Calculated properties

When triclinic Y2In2SeS5 (#1) is calculated with r²SCAN (remark: doubtful), the orientationally averaged effective hole mass (harmonic average) is 1.070 m₀.

We ran HSE06 on Cs2CaCdSb2 (P-4m2) and found that its theoretical direct gap E_g,dir is 1.318 eV.

We ran SCAN on HfNi2Si2 (I4/mmm) (remark: doubtful: it includes the strain energy of another functional's geometry) and found that its ΔH_f is -0.8 eV atom⁻¹.

We ran r²SCAN+rVV10 on orthorhombic Hf3Mn2In (#65) (remark: doubtful: a missing or small moment may come from starting with too little spin, or none) and found that its cell volume per atom is 17 Å³ per atom.

When monoclinic aluminum selenide (#9) (+2% biaxial (001) strain at constant perpendicular cell length) is calculated with HSE06, the theoretical bandgap is 2.8 eV. Experimentally, unstrained Al2Se3 (α, monoclinic, Cc) has a band gap of 3.1 eV.

We ran GLLB-SC on N (Cmcm) (-1.5% uniaxial strain along [010]) and found that its theoretical bandgap is 11.3 eV. In experiments on N2 (Pa-3), the optical gap is 8.5 eV (film, 6 K, VUV absorption).

We ran HSEsol on tetragonal Cs2SrMnI2Br4 (#139) and found that its m_e* is 0.51 m₀.

We ran LDA on Ba2SrNAs (P4/mmm) (remark: without LO-TO splitting) and found that its ω_max(Γ) is 202 1/cm.

We ran PBEsol on monoclinic TiAl5 (#8) and found that its electron-phonon coupling constant λ is 0.385 and its electron mean free path at 300 K is 8.962 nm.

When orthorhombic MgHfZnGa (#47) (+2.25% (010) biaxial strain) is calculated with LDA, the density of states within about 0.2 eV of the Fermi energy is 0.352 states/eV per atom and the Fermi velocity averaged over the Fermi surface is 5.969 10⁵ m/s.

We ran HSE06 on Ba3Ti2S6 (I4/mmm) (+1% biaxial strain in the (001) plane) and found that its net magnetization is 0.2 Bohr magnetons per atom.

When trigonal HfW2C3 (#164) is calculated with PBEsol, the cell volume per atom is 11 Å³ per atom.

We ran HSE06 on triclinic BeAl2Te3Se (#1) (-1.5% [100] uniaxial strain) and found that its theoretical direct gap E_g,dir is 2.433 eV.

We ran PBEsol on tetragonal SrZnAsF (#129) and found that its isotropic shear modulus μ (Hill approximation) is 32.78 GPa, its VRH Young's modulus is 83.14 GPa, its stiffness matrix element C11 is 134.2 GPa, its stiffness matrix element C12 is 23.59 GPa and its stiffness matrix element C13 is 38.21 GPa.

When rhombohedral ZnIn2TiO6 (#146) (-4.5% [0001] uniaxial strain) is calculated with r²SCAN+rVV10, the theoretical bandgap is 2.8 eV.

When trigonal RbPbIrH6 (#156) is calculated with PET-OMAD-S (machine-learned potential), the min. optical phonon freq. at Γ (imag. as negative) is 95.86 1/cm.

We ran r²SCAN on tetragonal TiAgZnSn (#99) and found that its theoretical density is 7.877 g/cm³, its mean distance to the closest neighbouring atom is 2.797 Å, its unit-cell edge length a is 3.032 Å, its lattice constant c is 7.792 Å and its average nearest-neighbor distance at the 12-coordinate Sn site is 3.070 Å.

When orthorhombic Al4GaAs5 (#44) is calculated with r²SCAN, the orientationally averaged effective hole mass (harmonic average) is 0.240 m₀.

When orthorhombic SrMg2O3 (#71) is calculated with LDA (VWN), the theoretical direct gap E_g,dir is 3.295 eV.

We ran HSE06 on monoclinic Ba2SrCu6Ga3 (#12) and found that its theoretical bandgap is 0.0 eV.

We ran PBEsol on MgCuZn2 (P63/mmc) and found that its min. optical phonon freq. at Γ (imag. as negative) is 55.80 1/cm.

We ran r²SCAN on tetragonal Cu3AuZn4 (#123) and found that its theoretical density is 10.17 g/cm³, its mean distance to the closest neighbouring atom is 2.558 Å, its unit-cell edge length a is 2.984 Å, its lattice constant c is 11.91 Å and its average nearest-neighbor distance at the 12-coordinate Cu site is 2.665 Å.

We ran PBEsol on Ga2AlP3 (P3m1) (+2% biaxial strain in the (0001) plane) and found that its cell volume per atom is 21 Å³ per atom.

When tetragonal Al3P2Sb (#119) (+1% (001) biaxial strain) is calculated with SOGGA, the theoretical direct gap E_g,dir is 1.028 eV.